| Formula | Symmetry | System | Theory | Result | measured |
|---|---|---|---|---|---|
| Cs₂SF₆ | P-3m1 | - | r2SCAN shifted to the HSE06 gap | refractive index perpendicular to the c axis at 589 nm 1.70; refractive index for 589 nm light polarised parallel to the c-axis 1.69 | - |
| Sr₂ZnBiSb | Cmc2₁ | recoil-free γ-ray resonance absorption by antimony-121 | r2SCAN+rVV10 | Sb Mössbauer isomer shift with respect to InSb 1.06 mm/s; Sb quadrupole interaction eQV_zz 7.84 mm/s; electric field gradient V_zz at Sb 17.9 ×10²¹ V/m²; η_Q(Sb) 0.99 | - |
| Ag₆PdF₈ | P-31m | - | DFT-r2SCAN | hole effective mass m_h* in the (001) plane 20 m_0; hole effective mass along c 16 m_0 | - |
| C₅H₆F₆O₂ | P1 | - | DFT-HSE06 | calculated electronic band gap 7.71 eV | - |
| Ta₄GaP | P4/mcc | - | DFT-r2SCAN | reflectance at a wavelength of 450 nm 52 %; reflectance at a wavelength of 550 nm 54 %; reflectance at a wavelength of 633 nm 56 %; reflectance at a wavelength of 650 nm 56 % | - |
| elpasolite Cs₂NaYCl₆ | - | - | r2SCAN+rVV10 | electron band mass 1.80 m_0 | - |
| Ca₂MgPt₂ | C2/c | - | DFT-r2SCAN | Mg quadrupolar coupling constant C_Q (absolute value) 12.8 MHz; position of the highest-frequency peak in the magnesium NQR spectrum 3.76 MHz | - |
| CaPdSn₄ | Cmmm | - | DFT-r2SCAN | DOS(E_F) (with SOC) 0.38 per eV per atom | - |
| K₂PdSe₂ | Immm | - | r2SCAN+rVV10 | E_form -1.05 eV/atom | - |
| La₃GeTe₂ | Immm | - | r2SCAN+rVV10 | absorptive part of the interband relative permittivity at 0.5 eV 1.2; absorptive part of the interband relative permittivity at 0.75 eV 0.40; absorptive part of the interband relative permittivity at 1 eV 1.6; absorptive part of the interband relative permittivity at 1.25 eV 5.3; absorptive part of the interband relative permittivity at 1.5 eV 7.4; absorptive part of the interband relative permittivity at 2 eV 6.9 | - |
| Ni4Al | Imma | - | DFT-r2SCAN | magnetization 0.28 T; spin polarization at E_F -37 % | - |
| KBe₄SbO₇ | P6₃mc | - | r2SCAN+SOC | magnitude of the valence-band spin splitting 0.00 meV; energy separation of the spin-split conduction bands 0.00 meV | - |
| AsSF | P2₁/m | - | r2SCAN+rVV10 shifted to the HSE06 gap | direct absorption onset at α = 1 μm⁻¹ 3.59 eV; calculated absorption onset energy minus bandgap 0.15 eV; direct absorption onset at α = 10 μm⁻¹ 4.21 eV; α_dir(589 nm) 0.00 per μm; ideal solar cell efficiency for a 0.5 μm thick absorber with direct absorption only 0.9 % | - |
| Bi₅O₂S₅ | C2/m | - | DFT-r2SCAN | reflectance at a wavelength of 450 nm 44 %; reflectance at a wavelength of 550 nm 40 %; reflectance at a wavelength of 633 nm 37 %; reflectance at a wavelength of 650 nm 36 % | - |
| CsNi(CN)₂Cl | I4/mmm | - | DFT-r2SCAN | K_0 36 GPa | - |
| ScHfZn6 | Amm2 | - | DFT-r2SCAN | Re ε_r at 633 nm wavelength -5.2; imaginary part of the dielectric constant at a wavelength of 633 nm 18 | - |
| La3PtAl3Ge2 | P-62m | - | DFT-r2SCAN | perceptual lightness L* 78; color coordinate a* -2; CIELAB yellow-blue coordinate b* 1; C* value in CIELAB color space 2 | - |
| C₁₁H₁₂NO₅P | P2₁ | - | r2SCAN+rVV10 | hole effective mass along b 21 m_0; effective hole mass along a direction tilted 24° from the normal to the b–c plane 49 m_0 | - |
| YRuRhB₂ | I-4m2 | - | DFT-r2SCAN | perceptual lightness L* 71; color coordinate a* -1; CIELAB yellow-blue coordinate b* 1; C* value in CIELAB color space 1 | - |
| LaMgAu₂Ga | I-4m2 | - | DFT-r2SCAN | free-carrier plasma frequency 5.10 eV; Fermi-surface rms average of v_F 6.08 ×10⁵ m/s; resistivity–mean free path product (ρλ) 11.9 ×10⁻¹⁶ Ω m²; ω_p,min 4.33 eV; maximum plasma energy ħω_p 5.45 eV; ρ_0λ along the best axis 10.2 ×10⁻¹⁶ Ω m² | - |
| Fe2Rh | P-3m1 | - | DFT-r2SCAN | free-carrier plasma frequency 4.65 eV; Fermi-surface rms average of v_F 7.23 ×10⁵ m/s; resistivity–mean free path product (ρλ) 19.5 ×10⁻¹⁶ Ω m²; ω_p,min 4.52 eV; maximum plasma energy ħω_p 4.89 eV; ρ_0λ along the best axis 17.0 ×10⁻¹⁶ Ω m² | - |
| Ba(BrO₃)₂·H₂O | C2/c | - | DFT-r2SCAN | number of electrons in occupied 2p states per O atom 4.8; normalized first moment of the occupied O 2p projected density of states about the VBM -2.06 eV | - |
| MnRh₂TeO₈ | P2/m | - | r2SCAN+U | ρ 6.72 g/cm3 | - |
| SrRh₂ | P6₃/mmc | - | DFT-HSE06 | calculated electronic band gap 0.00 eV | SrRh2 (Fd-3m): band gap 0 eV (a metal, no gap) |